{"formula": "infinite-layer nickelate NiGdO2", "xc": "r2SCAN+SOC", "near-Fermi-level density of states (DOS, window half-width ≈ 0.2 eV) [states/eV per atom]": 0.121, "maximum spin magnetic moment on a single atom [Bohr magnetons]": 6.731, "largest absolute orbital contribution to an atom's magnetic moment [Bohr magnetons]": 0.060}
{"formula": "RePbF6", "sg": "No. 166", "xc": "r2SCAN", "remark": "doubtful", "hole eff. mass (directional harmonic avg.) [m0]": 3.179}
{"formula": "CaAg2SnSe4", "sg": "I-42m", "xc": "r2SCAN", "V/N [Å3/atom]": 29.3}
{"formula": "In4NAsSb2", "sg": "No. 156", "xc": "PET-OMat-S (machine-learned potential)", "isotropic shear modulus μ (Hill approximation) [GPa]": 9.01, "aggregate Young's modulus Y (VRH) [GPa]": 25.24, "stiffness matrix element C11 [GPa]": 48.15, "stiffness matrix element C12 [GPa]": 40.62, "stiffness matrix element C13 [GPa]": 31.33, "stiffness matrix element C33 [GPa]": 82.61}
{"formula": "PdFeSe4", "sg": "No. 148", "xc": "HSE06", "near-Fermi-level density of states (DOS, window half-width ≈ 0.4 eV) [states/eV per atom]": 0.379}
{"formula": "Ag2AuPd", "sg": "No. 164", "xc": "HSE12s", "computed energy gap [eV]": 0.00}
{"formula": "PbSr5S6", "sg": "No. 162", "xc": "GAM", "lowest q = 0 optical phonon frequency ν_opt (minus sign if imaginary) [cm⁻¹]": 34.24}
{"formula": "CdPb3Se4", "sg": "No. 139", "case": "pressurized to 2 GPa", "xc": "SG4", "V/N [Å3/atom]": 25.9}
{"formula": "Ga3BN3P", "sg": "Cm", "xc": "r2SCAN", "V/N [Å3/atom]": 11.9}
{"formula": "Sn4NiPd2", "sg": "No. 166", "case": "uniaxial [1-100] strain of +3%", "xc": "HISS", "V/N [Å3/atom]": 20.0}
{"formula": "MgTlO6I", "sg": "P312", "xc": "WC", "enthalpy of formation [eV per atom]": -0.93}
{"formula": "GaIn5Se6", "sg": "No. 8", "case": "-1% equibiaxial strain in (001)", "xc": "HSE06+D3", "computed minimum direct band gap [eV]": 1.485, "strain energy per atom [meV atom⁻¹]": 1.660, "average in-plane stress (σxx + σyy)/2 (tensile > 0) [GPa]": -0.921}
{"formula": "CrVHfN3", "sg": "P3m1", "xc": "PBEsol", "enthalpy of formation [eV per atom]": -1.14}
{"formula": "GaPd6Ba2As", "sg": "No. 166", "case": "uniaxial [0001] strain of -1.5%", "xc": "r2SCAN", "unit-cell edge length a [angstrom]": 6.701, "c-axis length [angstrom]": 16.83, "crystal density [g/cm^3]": 8.053, "average nearest-neighbor distance [angstrom]": 2.617, "minimum first-shell distance around Ga [angstrom]": 2.495, "maximum first-shell bond length around gallium [angstrom]": 2.495}
{"formula": "CuNiCo2", "sg": "No. 11", "case": "uniaxial [100] strain of +3%", "xc": "EAM (force field)", "V/N [Å3/atom]": 11.4}
{"formula": "Pt5Lu2Si2", "sg": "No. 123", "xc": "PBEsol", "crystal density [g/cm^3]": 15.56, "average nearest-neighbor distance [angstrom]": 2.553, "unit-cell edge length a [angstrom]": 4.074, "c-axis length [angstrom]": 8.883, "mean distance between the Lu site and its first-shell neighbors [angstrom]": 3.020}
{"formula": "CoTiSi", "sg": "No. 62", "xc": "MS2", "near-Fermi-level density of states (DOS, window half-width ≈ 0.4 eV) [states/eV per atom]": 0.702}
{"formula": "zinc blende tungsten carbide", "xc": "PBEsol", "n(589 nm)": 3.587, "n(193 nm)": 1.501, "extinction coefficient at 193 nm": 2.252}
{"formula": "C4H5N3Se5", "sg": "No. 2", "xc": "r2SCAN0", "computed minimum direct band gap [eV]": 2.775}
{"formula": "SnAg2CaTe4", "sg": "No. 121", "xc": "HSE06", "crystal density [g/cm^3]": 5.078, "average nearest-neighbor distance [angstrom]": 2.819, "unit-cell edge length a [angstrom]": 6.815, "c-axis length [angstrom]": 12.46, "⟨dNN⟩ (Te site, 4-fold coordination) [angstrom]": 2.876}
{"formula": "NICl6", "sg": "No. 113", "xc": "r2SCAN+D3(BJ)", "enthalpy of formation [eV per atom]": 0.05}
{"formula": "hexagonal zinc indium sulfide", "sg": "No. 164", "xc": "PET-OMat-S+D3(BJ) (machine-learned potential)", "V/N [Å3/atom]": 23.2, "experiment": "volume 22.63 Å³/atom (diffraction)"}
{"formula": "Ni5Mn", "sg": "No. 44", "case": "fixed MnPd5 cell", "xc": "r2SCAN", "near-Fermi-level density of states (DOS, window half-width ≈ 0.4 eV) [states/eV per atom]": 1.153, "spin polarization near the Fermi level [%]": -68.83, "maximum spin magnetic moment on a single atom [Bohr magnetons]": 4.555}
{"formula": "CuAu7", "sg": "No. 69", "xc": "EAM (force field)", "remark": "without LO-TO splitting", "highest optical phonon frequency at Γ [cm⁻¹]": 141}